Simulation summary

Zn2PbO4 (Cmmm, no. 65) was studied in SevenNet-0 (machine-learned potential) (remark: without LO-TO splitting), where its highest Γ-point phonon frequency equals 516 cm-1.

Ca2Pd2In (Immm, no. 71) was studied in DFT (PBEsol), where its bulk modulus B_0 equals 68 GPa.

Within MACE-MPA-0 (machine-learned potential), MgPbCdCuTe4 (P2/m, no. 10) is found to have an average volume per atom of 29.5 Å^3/atom.

Within hybrid DFT (HSE06), In3AlAs4 (Amm2) (on the lattice of In3AlP4) is found to have a calculated E_g^dir of 1.507 eV.

AlB3P4 (Cm, no. 8) was studied in RPA@r2SCAN, where its E_form equals -0.32 eV per atom.

Within hybrid DFT (HSE06), SrPtO3 (Cmcm, no. 63) is found to have a Θ_D (elastic) of 434.1 K.

Within r2SCAN+rVV10, SbPTeSe2 (Cm, no. 8) is found to have an average volume per atom of 27.6 Å^3/atom.

LaAg2In2 (Fmmm, no. 69) was studied in DFT (PBEsol), where its average volume per atom equals 23.9 Å^3/atom.

CuCrO2 (Cmcm, no. 63) (1.5 GPa) was studied in DFT (r2SCAN), where its max. Γ phonon freq. (computed cell) equals 749.9 cm-1 and its largest local spin magnetic moment μ_spin equals 2.546 Bohr magnetons. As measured, CuCrO2 (R-3m) has an ordered moment of 2.8 μB (for Cr, give or take 0.2, the largest moment of an elliptical helix, at 5 K, by neutron diffraction, on a single crystal).

Within HLE17, KNaCu2Te2 (P-3m1) is found to have a harmonic mean of the directional hole effective masses of 0.291 m_e.

Within r2SCAN+rVV10, hexagonal FeGe (-1.2% [1-100] uniaxial strain) is found to have a net magnetization of 1.08 Bohr magnetons per atom. As measured, unstrained FeGe (B20, P213) has a saturation moment per atom of 0.5 μB (bulk, field-saturated helimagnet).

Within hybrid DFT (HSE06), ScPt2Zn3 (P6/mmm) (+0.5% biaxial strain in the (0001) plane) is found to have an average volume per atom of 16.4 Å^3/atom.